Computed values

[PBE] BaSnS2 (P21/c): volume per atom = 30.4 A^3/atom; vs lab value: volume = 28.57 Å³/atom (diffraction)
[optB88-vdW] Bi2MnTe4 (bismuth manganese telluride) (R-3m, #166) (remark: in its own antiferromagnetic order): total magnetic moment per atom = 0.00 μB/atom
[HSE06+D3] rocksalt AgBr (Fm-3m, #225): calculated minimum direct energy gap = 3.93 eV; vs lab value: AgBr (phase not stated): smallest direct gap = 4.44 eV (4.2 K, exciton peak plus binding energy, optical absorption)
[vdW-DF3-opt2] ScAlO3 perovskite (Pnma): volume per atom = 9.3 A^3/atom; vs lab value: volume = 9.30 Å³/atom (diffraction)